Computed values

Mg$_2$ZrHfS$_6$ (No. 146) was studied in DFT-PBE, where its volume equals 21.2 Å³/atom.
hexagonal WSi2 (P6222) was studied in DFT-PBEsol, where its shear modulus (Hill average) equals 157.8 GPa, its Young's modulus (Hill average) equals 386.9 GPa, its elastic constant C11 equals 454.4 GPa, its elastic constant C12 equals 85.95 GPa, its elastic constant C13 equals 150.3 GPa and its elastic constant C33 equals 438.9 GPa. In experiments on WSi2 (I4/mmm), the shear modulus is 204 GPa and the Young's modulus is 468 GPa.
AlB5N3P3 (Cm) (-0.8% biaxial strain in the (001) plane) was studied in GFN1-xTB (tight binding) (remark: doubtful), where its mean electron mass equals 1.62 m_e.
A sheet of WPI (+3% biaxial strain in its plane) was studied in DFT-r2SCAN, where its lowest optical phonon at the zone centre (negative if imaginary) equals 70.45 cm⁻¹.
Within SevenNet-0 (machine-learned potential), Fe$_2$Co$_3$PtNi$_6$ (No. 6) is found to have a shear modulus (Hill average) of 56.77 GPa, a Young's modulus (Hill average) of 156.0 GPa, a Poisson's ratio (Hill average) of 0.374, a longitudinal speed of sound in a polycrystal of 5.253 km/s, a transverse speed of sound in a polycrystal of 2.358 km/s and an elastic Debye temperature of 352.6 K.
Fe$_2$Se$_3$O$_9$ (No. 176) (+1.5% uniaxial strain along [0001]) was studied in DFT-r2SCAN (remark: not the ground state), where its lattice constant a equals 7.878 Å, its lattice constant c equals 7.457 Å, its density equals 4.082 g/cm³, its mean distance to the nearest neighbour equals 1.738 Å, its shortest distance from Se to its first shell of neighbours equals 1.698 Å and its longest distance from Se to its first shell of neighbours equals 1.735 Å. As measured, unstrained Fe2Se3O9 (P63/m) has a = 7.872, c = 7.326 Å (single crystal, single-crystal X-ray diffraction).
Within DFT-PBE, Sn$_2$STe (No. 6) (+0.75% biaxial strain in the (010) plane) is found to have an energy relative to the unstrained cell of 0.525 meV/atom and a mean in-plane stress, positive in tension of 0.344 GPa.
bismuth antimonate (No. 88) (at 2.5 GPa) was studied in DFT-PBE, where its volume equals 13.8 Å³/atom. When BiSbO4 (C2/c) at ambient pressure is measured, the volume is 12.86 Å³/atom (293 K, diffraction).
Within DFT-PBE, RuIr (No. 187) is found to have a density of states within about 0.2 eV of the Fermi level of 0.970 states/eV per atom and a mean Fermi velocity of 5.088 10⁵ m/s.
Within WC, E-phase TiNiSi (+3% biaxial strain in the (001) plane) is found to have a density of states within about 0.4 eV of the Fermi level of 0.601 states/eV per atom.
Hf4CN3 (C2/m) (started as C2/m (form 2)) was studied in DFT (LDA), where its density of states within about 0.4 eV of the Fermi level equals 0.249 states/eV per atom.
tungsten dinitride (No. 187) (+1% uniaxial strain along [1-100]) was studied in optB88-vdW, where its volume equals 9.7 Å³/atom. Experimentally, unstrained WN2 (R-3m) has a volume of 13.18 Å³/atom (diffraction).
Within SevenNet-0 (machine-learned potential), CaMnSe$_2$ (No. 141) is found to have an energy of formation of -1.18 eV/atom.
Within DFT-PBE, Cu$_2$CdTiTe$_4$ (No. 121) (+0.5% uniaxial strain along [110]) is found to have an energy relative to the unstrained cell of 0.084 meV/atom and a uniaxial stress, positive in tension of 0.198 GPa.
Within PBE0@PBE, K$_3$TaNb$_2$O$_9$ (No. 8) is found to have a calculated band gap of 4.55 eV.
Within DFT-PBEsol, zirconium monoarsenide (No. 216) is found to have an energy of formation of -0.40 eV/atom.
SnSi$_7$C$_8$ (No. 6) was studied in DFT-PBE, where its shortest distance from Sn to its first shell of neighbours equals 2.071 Å and its longest distance from Sn to its first shell of neighbours equals 2.137 Å.
2H-tungsten diselenide (-3% biaxial strain in the (0001) plane) was studied in DFT (LDA), where its hole mass (harmonic mean over directions) equals 0.484 m_e. In the lab, WSe2 (1H monolayer, P63/mmc) shows a hole mass of 0.4 m_e (monolayer, doped, scanning SET compressibility).
Within DFT (LDA), PbZnSe2 (R-3m) is found to have a bulk modulus of 29 GPa.
Ti$_2$CSi (No. 25) (+2.4% biaxial strain in the (001) plane) was studied in MACE-MPA-0 (machine-learned potential), where its volume equals 13.7 Å³/atom.
TiTaNbC$_3$ (No. 164) (P-3m1 order with 33% unlike pairs) was studied in SevenNet-0 (machine-learned potential), where its shear modulus (Hill average) equals 131.5 GPa, its Young's modulus (Hill average) equals 341.0 GPa, its elastic constant C11 equals 447.5 GPa, its elastic constant C12 equals 181.5 GPa, its elastic constant C13 equals 212.6 GPa and its elastic constant C33 equals 404.5 GPa.
Within rev-vdW-DF2, GaAl$_3$S$_4$ (No. 121) (at 7.5 GPa) is found to have a volume of 17.8 Å³/atom.
CrNb$_2$CN$_2$ (No. 71) was studied in PET-OMat-S (machine-learned potential), where its volume equals 10.6 Å³/atom.
Within DFT-PBE, AuCuSnBi (No. 156) (-1% biaxial strain in the (11-20) plane) is found to have a density of states within about 0.2 eV of the Fermi level of 0.447 states/eV per atom, a mean Fermi velocity of 7.903 10⁵ m/s, an energy relative to the unstrained cell of 1.368 meV/atom and a mean in-plane stress, positive in tension of -0.922 GPa.
TaTi3Si2Ge2 (Pmmm) was studied in DFT-PBEsol, where its volume equals 15.3 Å³/atom.
TaW2Mo2 (Cm) was studied in DFT-PBE, where its calculated band gap equals 0.00 eV.
MnHgTe$_2$ (No. 160) was studied in DFT-PBE (remark: not the ground state), where its net moment equals 1.24 μB/atom.
AgZr$_2$ (No. 139) was studied in DFT (LDA) (remark: without LO-TO splitting), where its top optical phonon equals 204 cm-1.
Within GFN1-xTB (tight binding), MoTiS$_4$ (No. 65) (remark: without LO-TO splitting) is found to have a top optical phonon of 355 cm-1.
Within PET-MAD-S 1.6+D3(BJ) (machine-learned potential), Bi$_5$SbTe$_6$ (No. 156) is found to have an energy of formation of -0.22 eV/atom.
In2PSb (P-4m2) was studied in DFT-PBE, where its energy of formation equals -0.13 eV/atom.
Within DFT-PBEsol, germanium dioxide (No. 141) is found to have a lowest optical phonon at the zone centre (negative if imaginary) of 191.8 cm⁻¹, a mean electronic relative permittivity of 4.037, a long-wavelength refractive index (mean over directions) of 2.009 and a birefringence (extraordinary less ordinary index) of 0.014. When GeO2 (P42/mnm) is measured, the electronic permittivity is 4.1 (in the basal plane). When GeO2 (amorphous) is measured, the refractive index is 1.6. When GeO2 (hexagonal, P3121) is measured, the size of the birefringence is 0.04.